[TM] Ni3In2Ge (No. 191), (11-20) biaxial strain, ε = -2.4%: calculated band gap = 0.0 eV
[r2SCAN+SOC] TiAlSb (No. 129): formation energy = -0.3 eV per atom
[r2SCAN+D4] GaAl3P3Sb (Pmm2) (remark: doubtful): electron effective mass = 0.30 electron masses
[HSE06] NaRbKAs (No. 216): volume = 34 Å³ per atom
[r2SCAN] Al5As4Sb (I-4): lowest optical phonon at the zone centre (negative if imaginary) = 105.9 cm⁻¹, mean lattice thermal conductivity at 300 K = 50.05 W/(m K), lattice thermal conductivity across the c axis at 300 K = 49.74 W/(m K), lattice thermal conductivity along the c axis at 300 K = 50.68 W/(m K), mean lattice thermal conductivity at 300 K with a single isotope of each element = 50.76 W/(m K)
[PET-OMAD-S (machine-learned potential)] wulfenite (PbMoO4) (I41/a), at 9 GPa: volume = 13 Å³ per atom; vs lab value: PbMoO4 (I41/a) at ambient pressure: volume 14.90 Å³/atom (diffraction)
[TASK] KRbLaYTe4 (No. 10): hole mass (harmonic mean over directions) = 0.524 m_e
[SCAN+rVV10] K3YNb2O8 (No. 164): electron effective mass = 1.02 electron masses
[r2SCAN] ScTiNbAu (No. 99) (remark: doubtful): mean Fermi velocity = 3.143 10⁵ m/s
[WC] Cd2PCl2 (No. 12): formation energy = -0.7 eV per atom
[r2SCAN] CoCN2 (P63/mmc): lattice constant a = 2.989 Å, lattice constant c = 9.144 Å, density = 4.646 g/cm³, mean distance to the nearest neighbour = 1.430 Å, shortest distance from Co to its first shell of neighbours = 2.022 Å, longest distance from Co to its first shell of neighbours = 2.022 Å
[vdW-DF2] MgCdGe2As4 (No. 82): lowest optical phonon at the zone centre (negative if imaginary) = 52.82 cm⁻¹
[HSE06] HfTiGe2Te2 (No. 99): lowest optical phonon at the zone centre (negative if imaginary) = 90.15 cm⁻¹
[r2SCAN] TiSiO4 (No. 65), at a pressure of 15 GPa (remark: without LO-TO splitting): highest zone-center phonon = 938 cm⁻¹
[GW (G0W0 from r2SCAN)] BAl3P2As2 (No. 25): calculated band gap = 1.6 eV
[r2SCAN] Ti3Co2In3 (No. 189) (remark: without LO-TO splitting): highest zone-center phonon = 262 cm⁻¹